Calculated properties

With LDA, we obtain for rhombohedral Li2Zn2AlSb [R3m] (+2% uniaxial strain parallel to [0001]) a mean transverse strain of -0.446 %.
With PBE, we obtain for rhombohedral TaVB2 [R-3m] a density of states within about 0.2 eV of the Fermi level of 0.250 states/eV per atom and a mean Fermi velocity of 4.540 10⁵ m/s.
Calculations on a two-dimensional structure of NbSnSe4 (cell parameters taken from NbSnS4) with PBEsol yield a work function of 5.09 eV.
Calculations on trigonal ordered In0.125Ga0.875As [P3m1] with PW91 (remark: doubtful: it includes the strain energy of another functional's geometry) yield a formation energy of -0.29 eV per atom.
Calculations on rhombohedral Pb7S4Se3 [R3m] with RPBE (remark: doubtful) yield a mean electron effective mass of 0.17 electron masses.
With r2SCAN, we obtain for orthorhombic disilver chromate [Cmcm] (remark: without LO-TO splitting) a highest zone-center phonon frequency of 883 cm⁻¹.
With rSCAN, we obtain for cubic TaZn3 [Pm-3m] a density of states within about 0.2 eV of the Fermi level of 0.303 states/eV per atom and a mean Fermi velocity of 6.109 10⁵ m/s.
Calculations on triclinic lithium manganese dioxide [P-1] with PBEsol yield a largest spin moment on one atom of 3.423 μB. Measurements on LiMnO2 (Pmmn) find an ordered moment of 3.69 μB (for Mn, at 11 K, by neutron diffraction, on a powder).
Calculations on Mg2CdZnSe4 [Pm] with PBE yield a formation energy of -0.95 eV per atom.
Calculations on In2O3 [Pbcn] (-1.5% biaxial strain in the (100) plane, other dimensions held) with PET-MAD-S 1.6 (machine-learned potential) yield an energy relative to the unstrained cell of 7.427 meV/atom and a mean in-plane stress, positive in tension of -6.679 GPa.
Calculations on trigonal ordered Ge0.2Si0.8C [P3m1] (cell parameters taken from SnSi4C5) with HSE06@PBE yield a calculated smallest direct gap of 3.856 eV.
Calculations on C15 ZrV2 [Fd-3m] with PBE yield a Poisson's ratio (Hill average) of 0.469, a longitudinal speed of sound in a polycrystal of 4.839 km/s, a transverse speed of sound in a polycrystal of 1.163 km/s and an elastic Debye temperature of 155.1 K. When it is measured, the Debye temperature is 219 K (Laves phase, calorimetric).
With PET-OMat-S (machine-learned potential), we obtain for CsCl-type AgLa [Pm-3m] a bulk modulus of 48 GPa. In the lab, it shows a bulk modulus of 48.9 GPa (270 K, from measured elastic constants).
With PBEsol, we obtain for In4AlP2Sb3 [R3m] (remark: doubtful) a density of states within about 0.2 eV of the Fermi level of 0.038 states/eV per atom.
Calculations on WMoN3F3 [Cm] (-1.2% biaxial strain in the (100) plane) with PW91 yield a density of states within about 0.2 eV of the Fermi level of 0.391 states/eV per atom.
With PBE, we obtain for L12 Pt3Sn (-2.25% biaxial strain in (110), no Poisson relaxation) a density of states within about 0.2 eV of the Fermi level of 0.286 states/eV per atom and a mean Fermi velocity of 3.254 10⁵ m/s.
With PBE, we obtain for orthorhombic silicon(IV) oxide [Pna2_1] (-1.5% uniaxial strain parallel to [001]) an energy relative to the unstrained cell of 0.786 meV/atom and a uniaxial stress, positive in tension of -1.000 GPa.
With optB86b-vdW, we obtain for rhombohedral Ge3C [R3m] (remark: doubtful: it includes the strain energy of another functional's geometry) a formation energy of 0.56 eV per atom.
Calculations on half-Heusler YNiBi [F-43m] ((001) plane strained biaxially by -3%) with PBEsol yield a density of 9.500 g/cm³, a mean distance to the nearest neighbour of 2.727 Å, a shortest distance from Y to its first shell of neighbours of 2.727 Å, a longest distance from Y to its first shell of neighbours of 2.727 Å and a strain normal to the (001) plane of 1.560 %.
With r2SCAN, we obtain for AuAg2In2 [Aea2] (at 4 GPa) a lattice constant a of 7.399 Å, a lattice constant b of 5.734 Å, a lattice constant c of 9.584 Å, a density of 10.49 g/cm³, a mean distance to the nearest neighbour of 2.741 Å and a shortest distance from Ag to its first shell of neighbours of 2.732 Å.
Calculations on PbCdS2 [P3m1] (at 1.5 GPa) with PBE yield a hole mass (harmonic mean over directions) of 0.764 m_e.
Calculations on tetragonal SrBaRu2O6 [P4/mmm] ((001) plane strained biaxially by -1%) with PBEsol yield a strain normal to the (001) plane of 0.722 %.
With PET-OMat-S (machine-learned potential), we obtain for orthorhombic Na3VP2Cl2 [Fmm2] (remark: without LO-TO splitting) a highest zone-center phonon frequency of 494 cm⁻¹.
With GFN1-xTB (tight binding), we obtain for hexagonal diamond elemental silicon an elastic constant C33 of 171.1 GPa, an elastic constant C44 of 34.67 GPa, a Poisson's ratio (Hill average) of 0.271, a Vickers hardness (empirical estimate) of 6.774 GPa, a longitudinal speed of sound in a polycrystal of 8.211 km/s and a transverse speed of sound in a polycrystal of 4.603 km/s. Experimentally, Si (Fd-3m) has a Poisson's ratio of 0.279, a longitudinal speed of sound of 8.43 km/s (approximate) and a transverse speed of sound of 5.41 km/s. Experimentally, Si (cubic, Fd-3m) has a Knoop hardness of 1150 kgf/mm² (298 K).